Fe₂Pt₂Pd₅ in C2/m, (100) slab, t_film = 8.2 Å | HISS | work function 4.59 eV
In4AlP3As2 in Imm2, neutral P vacancy (next to 2 Al and 2 In), 30-atom cell, from the pure elements | PET-OMat-S (machine-learned potential) | energy of formation 2.65 eV
Ni₅Si₂ in Cccm, neutral silicon monovacancy, 28-atom host supercell, Si-rich regime | r2SCAN+rVV10 | energy of formation 3.22 eV
Ti3IrCo2 in P4/mmm | HSE12 | net magnetization 0.42 μB/atom
TaMoSi in Pnma | r2SCAN meta-GGA | E_form -0.48 eV/atom
HfZrZn2 in P4/mmm, neutral Hf vacancy, 32-atom cell | HSE06 hybrid DFT | theoretical occupied-unoccupied gap 0.000 eV
Hg₄Po₃Te in Pm3̄m | HSE06 hybrid DFT | bulk modulus 51 GPa
chalcopyrite AgAlTe₂ | HSE06 hybrid DFT | unit-cell parameter a 6.384 Å | lattice parameter c 12.10 Å; vs observed: a = 6.296, c = 11.83 Å (chalcopyrite)
Ca₄Pd₂N in I4/mmm, neutral interstitial oxygen atom, 35-atom simulation cell | EV93 | N(E) within ~0.4 eV of EF 0.332 states/eV per atom
Pt3Zn2 in R-3m, (10-11) surface, 9.7 Å film | DFT-LDA | work function 4.76 eV
AgGe₂As₃ in Cc, (010) slab, t_film = 6.1 Å | r2SCAN meta-GGA | work function 4.95 eV
Ga3Al2P5 in C2, (100) surface, 17.2 Å film | DFT (PBEsol) | theoretical direct band gap 1.151 eV
Ti₃HfCN₃ in Amm2, neutral nitrogen monovacancy (next to 1 Hf and 5 Ti), relative to the pure elements, supercell of 32 atoms | PET-MAD-S 1.6 (machine-learned potential) | energy of formation 3.05 eV
NaCdPS4 in I-4, (100) surface, 9.6 Å film | DFT (PBEsol) | electron affinity (EA) 3.36 eV
ordered InP₀.₄Sb₀.₆ in Immm | SevenNet-l3i5 (machine-learned potential) (remark: without LO-TO splitting) | highest-frequency Γ mode without LO–TO splitting 185 cm-1
Zr3Ti2NbN6 in P3m1, Sb substituting for Nb, 1 in 4 | v2-sregTM | N(E) within ~0.4 eV of EF 0.381 states/eV per atom
SbBO3, Ti substituting for Sb in a sheet, 1 in 6 | DFT-LDA | total magnetic moment per cell 1 Bohr magnetons | largest atomic spin magnetic moment 0.999 Bohr magnetons
L10 AuCu in P4/mmm, Cr substituting for Cu, 1 in 16 | r2SCAN meta-GGA | N(E) within ~0.4 eV of EF 0.303 states/eV per atom | spin polarization near the Fermi level 1.68 % | total magnetic moment per cell 4.055 Bohr magnetons | largest atomic spin magnetic moment 3.784 Bohr magnetons
Rb₂IrO₂F₄ in C2/m, (110) slab, t_film = 15.5 Å | r2SCAN meta-GGA | electron affinity (EA) 4.16 eV
ordered Ta₀.₅Nb₂.₅W in I4/mmm, (100) slab, t_film = 4.6 Å | HISS (remark: doubtful: it includes the strain energy of another functional's geometry) | surface energy per unit area 2.85 J/m^2
BaSiF₆ in R3̄m | HSE06 hybrid DFT | mean atomic volume 13.3 Å³ per atom; vs observed: volume = 13.08 Å³/atom (diffraction)
MnAl in Pm-3m, Pt substituting for Mn, 12.5% Pt | r2SCAN+rVV10 | N(E) within ~0.4 eV of EF 0.449 states/eV per atom | spin polarization near the Fermi level -33.02 % | total magnetic moment per cell 22.84 Bohr magnetons | largest atomic spin magnetic moment 3.534 Bohr magnetons
Mo₂P₃ in P6̄m2, tellurium dopant on a phosphorus site (6-fold site), 1 in every 21 substituted | HSE06 hybrid DFT (remark: doubtful: it includes the strain energy of another functional's geometry) | substitution energy 3.51 eV
TiSn3S4Te4 in Cm, neutral S-on-Sn antisite (next to 3 S and 3 Te), 24-atom cell, from the pure elements | DFT (PBEsol) (remark: doubtful: the cell, or its vacuum, may be too small for this result) | energy of formation 1.28 eV
WSTe in R3m, sheet, 1 layer | PBEsol+D3(BJ)+SOC (remark: doubtful) | ionization potential 5.77 eV
Rb5CoTeO2 in P4/mmm, neutral Rb vacancy (13-fold site), 36-atom cell | DFT (PBEsol) | total magnetic moment per cell 9 Bohr magnetons | largest atomic spin magnetic moment 1.806 Bohr magnetons
wurtzite GaP in P6₃mc, titanium dopant on a gallium site, 1 in every 18 substituted | r2SCAN meta-GGA | total magnetic moment per cell 1 Bohr magnetons | largest atomic spin magnetic moment 0.737 Bohr magnetons
HfZr₃CN₃ in P4mm, neutral carbon monovacancy, relative to the pure elements, supercell of 32 atoms | DFT (PBEsol) | energy of formation 1.45 eV
ScZn₂ in P6/mmm, (112̄0) slab, t_film = 10.7 Å | DFT-LDA (remark: doubtful: it includes the strain energy of another functional's geometry) | surface energy per unit area 1.77 J/m^2
Hf₂Ni₃CuAl₂ in P3m1, neutral native nickel interstitial, relative to the pure elements, supercell of 32 atoms | r2SCAN meta-GGA | energy of formation 0.30 eV
Mg₃S₂Se in Immm, (100) slab, t_film = 9.3 Å | HSE06 hybrid DFT | theoretical direct band gap 2.155 eV
Rh₆Al₂B in Fm3̄m | DFT (PBEsol) | lowest optical-branch frequency at the BZ center (negative for an imaginary mode) 26.00 cm-1